Calculated properties

- bismuth zinc oxyborate (Bi2ZnB2O7) (space group Pba2): rVV10 shear modulus of a randomly oriented polycrystal 45.1 GPa, Young's modulus of a randomly oriented polycrystal 118 GPa, isotropic Poisson ratio ν 0.307, C11 168 GPa, C12 69.4 GPa, C13 70.5 GPa
- copper zinc germanium selenide (Cu2ZnGeSe4) (space group I-4): r2SCAN+rVV10 formation energy per atom -0.42 eV atom⁻¹
- MoSi2-type OsAl2: PET-OMat (a learned potential that was trained on PBE), at its own relaxed structure and not DFT's formation energy per atom -0.57 eV atom⁻¹
- NaYbS2 (space group R-3m): MS2 volume 21.8 Å³ per atom; vs expt.: volume = 22.07 Å³/atom (diffraction)